DFT results

OFR2 run on monoclinic Zr4NiPdP2 (space group Pm) finished: average DOS within approximately ±0.2 eV of the Fermi level = 0.670 states/eV per atom
HLE17 run on tetragonal AlO (space group P41212), with the lattice vectors of GaO (remark: doubtful) finished: directionally averaged hole effective mass (harmonic mean) = 2.882 mₑ
GAM run on triclinic CF5NS2 (space group P-1) (remark: doubtful: it includes the strain energy of another functional's geometry) finished: formation energy per atom = -0.96 eV atom⁻¹
PBEsol run on orthorhombic Ti3Ta2NbGe4 (space group Amm2) finished: mean atomic volume = 15.9 Å^3/atom
r²SCAN run on rhombohedral AgTlS2 (space group R-3m) finished: average DOS within approximately ±0.2 eV of the Fermi level = 0.437 states/eV per atom, average vF = 4.340 10⁵ m/s
HSE06@PBE run on InTe, 2D slab finished: theoretical VBM–CBM gap = 2.07 eV
MS-PBEl run on MoCl3 (space group Pm-3m), at 1.5 GPa finished: optical reflectance for 589 nm light = 13.18 %, refractive index n (λ = 589 nm) = 0.510, extinction coefficient k at 589 nm = 0.265, refractive index n (λ = 193 nm) = 1.522
r²SCAN run on monoclinic BaPd2O4 (space group P21/m) finished: CBM effective mass = 1.75 mₑ
MACE-MPA-0 (machine-learned potential) run on Co2N (space group P-31m) finished: formation energy per atom = 0.07 eV atom⁻¹
r²SCAN run on trigonal WMo2TiSe8 (space group P3m1), +2.4% [11-20] uniaxial strain finished: average DOS within approximately ±0.4 eV of the Fermi level = 0.148 states/eV per atom
PBEsol run on orthorhombic Ta2OsIr2NiZn2 (space group C222), under 15 GPa pressure finished: average DOS within approximately ±0.4 eV of the Fermi level = 0.398 states/eV per atom
BEEF-vdW run on monoclinic WSeS (space group C2/m), C2/m site ordering, fraction of unlike pairs = 55% (remark: doubtful: it includes the strain energy of another functional's geometry) finished: energy measured from that of the C2/m ordering with an unlike-pair fraction of 65% = 2.229 meV per atom
PBEsol run on Zn2SnSiO6 (space group R3) finished: CBM effective mass = 0.25 mₑ
PBEsol run on monoclinic VFePdNi (space group P2/m) finished: average DOS within approximately ±0.2 eV of the Fermi level = 0.948 states/eV per atom, average vF = 2.761 10⁵ m/s, degree of spin polarisation around EF = -6.85 %, GH = 97.76 GPa, VRH Young's modulus = 253.0 GPa, largest atomic spin magnetic moment = 2.480 Bohr magnetons
rev-vdW-DF2 run on trigonal ZrVS2Se2 (space group P-3m1), under biaxial strain of +2% in the (0001) plane (remark: doubtful: the average over energy may be far from the value at the Fermi level itself, and can even change the other way) finished: average DOS within approximately ±0.2 eV of the Fermi level = 0.367 states/eV per atom
MACE-MPA-0 (machine-learned potential) run on MgMnNi2N (space group P4/mmm) finished: GH = 62.26 GPa, VRH Young's modulus = 162.5 GPa, elastic modulus C11 = 243.1 GPa, elastic modulus C12 = 88.56 GPa, elastic modulus C13 = 80.70 GPa, elastic modulus C33 = 265.4 GPa
PET-OMat-S (machine-learned potential) run on tetragonal Co6InSb (space group P4/mmm) finished: mean atomic volume = 13.0 Å^3/atom
r²SCAN+rVV10 run on monoclinic C2H6Zn (space group P21/c), under 1 GPa pressure finished: mean atomic volume = 8.5 Å^3/atom [expt.: C2H6Zn (P21/c) at ambient pressure: volume 10.61 Å³/atom (150 K, diffraction)]
r²SCAN run on BaTlO6I (space group P312) finished: theoretical lowest direct bandgap = 2.246 eV
r²SCAN run on Cd4MgO5 (space group I4/m) finished: theoretical VBM–CBM gap = 0.48 eV
LDA run on tetragonal TaP (space group I41md) finished: formation energy per atom = -1.04 eV atom⁻¹
r²SCAN run on trigonal Ba3Mg2Cu2Bi4 (space group P-3m1) finished: a-axis lattice constant = 4.786 angstrom, c-axis length = 17.87 angstrom, D_calc = 6.666 g/cc, ⟨dNN⟩ = 3.045 angstrom, minimum first-shell coordination distance d_min of Ba = 3.554 angstrom, longest Ba bond length in the first coordination shell = 3.653 angstrom
PET-OMat-S (machine-learned potential) run on cubic DyAuPd4 (space group F-43m) finished: bulk modulus = 133 GPa
PBEsol run on orthorhombic YTaO4 (space group Cmc21), +3% [001] uniaxial strain finished: theoretical lowest direct bandgap = 3.765 eV [expt.: unstrained YTaO4 (C2/c): optical gap 5.0 eV (single crystal, absorption edge from Tauc plots of polarized transmittance)]